Q: What does r2SCAN meta-GGA give for ordered Cd₀.₈Zn₀.₂Se [I-4m2] (+1.6% uniaxial strain along [001])?
A: The unit cell dimension a is 4.229 Å, the cell length c is 30.93 Å, the ρ_calc is 5.464 g/cm3, the average distance from each atom to its closest neighbor is 2.605 Å, the minimum first-shell coordination distance d_min of Zn is 2.494 Å and the longest Zn–X distance (X = first-shell neighbor) is 2.494 Å.

Task: estimate the GGA-PBE result for InGaAlN₃ [P3m1] (-0.75% biaxial strain in the (11-20) plane).
Answer: unit cell dimension a 3.062 Å, cell length c 7.551 Å, ρ_calc 6.827 g/cm3, average distance from each atom to its closest neighbor 2.126 Å, minimum first-shell coordination distance d_min of In 2.286 Å and longest In–X distance (X = first-shell neighbor) 2.294 Å

Task: estimate the r2SCAN meta-GGA result for InGa₂N₃ [P6₃mc].
Answer: unit cell dimension a 3.303 Å, cell length c 16.25 Å, ρ_calc 6.410 g/cm3, average distance from each atom to its closest neighbor 1.974 Å, minimum first-shell coordination distance d_min of Ga 1.926 Å and longest Ga–X distance (X = first-shell neighbor) 2.002 Å

Task: estimate the GGA-PBEsol result for L10 TiGa [P4/mmm] (+2.4% biaxial strain in the (001) plane).
Answer: unit cell dimension a 2.843 Å, cell length c 3.823 Å, ρ_calc 6.320 g/cm3, average distance from each atom to its closest neighbor 2.774 Å, minimum first-shell coordination distance d_min of Ga 2.774 Å and longest Ga–X distance (X = first-shell neighbor) 2.843 Å

Q: What does r2SCAN meta-GGA give for TiMoGe₂ [P-6m2] (+1.6% biaxial strain in the (0001) plane)?
A: The unit cell dimension a is 3.090 Å, the cell length c is 7.799 Å, the ρ_calc is 7.443 g/cm3, the average distance from each atom to its closest neighbor is 2.623 Å, the minimum first-shell coordination distance d_min of Ge is 2.603 Å and the longest Ge–X distance (X = first-shell neighbor) is 3.090 Å.

Q: What does GGA-PBE give for ordered Zr₀.₅Ti₀.₅ [Pm-3m] (at 15 GPa)?
A: The unit cell dimension a is 3.276 Å, the ρ_calc is 6.567 g/cm3, the average distance from each atom to its closest neighbor is 2.837 Å, the minimum first-shell coordination distance d_min of Ti is 2.837 Å, the longest Ti–X distance (X = first-shell neighbor) is 2.837 Å and the (V − V_0)/V_0 is -11.99 %.

Experiment gives unstrained SnS2 (hP3, P-3m1) a = 3.64 Å. Experiment gives unstrained SnS2 (hexagonal, P-3m1) a density of 4.51 g/cm³.
Q: What does PBE+D3(BJ) give for 2H-SnS₂ [P-3m1] (-1.6% biaxial strain in the (0001) plane)?
A: The unit cell dimension a is 3.609 Å, the cell length c is 5.877 Å, the ρ_calc is 4.581 g/cm3, the average distance from each atom to its closest neighbor is 2.566 Å, the minimum first-shell coordination distance d_min of Sn is 2.566 Å and the longest Sn–X distance (X = first-shell neighbor) is 2.566 Å.

Measurements on unstrained CeCu2Ge2 (I4/mmm) find a = 4.143, c = 10.156 Å (1.5 K, neutron powder diffraction).
Task: estimate the GGA-PBE result for CeCu₂Ge₂ [I4/mmm] (+1.5% biaxial strain in the (001) plane).
Answer: unit cell dimension a 4.227 Å, cell length c 10.06 Å, ρ_calc 7.623 g/cm3, average distance from each atom to its closest neighbor 2.619 Å, minimum first-shell coordination distance d_min of Ce 3.239 Å and longest Ce–X distance (X = first-shell neighbor) 3.285 Å

Q: What does GGA-PBE give for SnSiGe [Cm] (+1.6% biaxial strain in the (100) plane)?
A: The unit cell dimension a is 13.85 Å, the cell length b is 4.273 Å, the cell length c is 6.068 Å, the ρ_calc is 4.502 g/cm3, the average distance from each atom to its closest neighbor is 2.514 Å and the minimum first-shell coordination distance d_min of Ge is 2.438 Å.

Q: What does GGA-PBE give for Ba3Mn4Pt4 [Cmcm]?
A: The unit cell dimension a is 11.17 Å, the cell length b is 8.178 Å and the cell length c is 11.64 Å.

Task: estimate the GGA-PBEsol result for Ga₂AlP₃ [P3m1] (+2% uniaxial strain along [0001]).
Answer: unit cell dimension a 3.838 Å, cell length c 9.624 Å, ρ_calc 3.507 g/cm3, average distance from each atom to its closest neighbor 2.363 Å, minimum first-shell coordination distance d_min of Al 2.365 Å and longest Al–X distance (X = first-shell neighbor) 2.395 Å

Task: estimate the GGA-PBEsol result for TaSiC₂ [P3m1].
Answer: unit cell dimension a 3.204 Å, cell length c 16.41 Å, ρ_calc 7.958 g/cm3 and average distance from each atom to its closest neighbor 1.960 Å

Measurements on unstrained PbO (phase not stated) find a density of 9.36 g/cm³ (given as specific gravity).
Task: estimate the rev-vdW-DF2 result for PbO [Pmn2₁] (-0.75% biaxial strain in the (010) plane).
Answer: unit cell dimension a 3.502 Å, cell length b 6.089 Å, cell length c 3.543 Å, ρ_calc 9.811 g/cm3, average distance from each atom to its closest neighbor 2.251 Å and minimum first-shell coordination distance d_min of O 2.251 Å

Task: estimate the GGA-PBEsol result for Hf2ZrNb2N5 [Immm].
Answer: unit cell dimension a 3.149 Å, cell length b 4.452 Å, cell length c 15.81 Å, ρ_calc 10.55 g/cm3, average distance from each atom to its closest neighbor 2.213 Å and minimum first-shell coordination distance d_min of N 2.193 Å

Q: What does PBE+U give for Sr₂Mg₂CoF₁₀ [C2/m]?
A: The unit cell dimension a is 18.25 Å, the cell length b is 5.925 Å, the cell length c is 7.640 Å and the β (conventional cell) is 110.2 deg.

Measurements on NiO (Fm-3m) find a density of 6.72 g/cm³ (298 K).
Q: What does GGA-PBEsol give for NiO [P4₂/mmc]?
A: The unit cell dimension a is 2.783 Å, the cell length c is 4.961 Å, the ρ_calc is 6.458 g/cm3 and the average distance from each atom to its closest neighbor is 1.864 Å.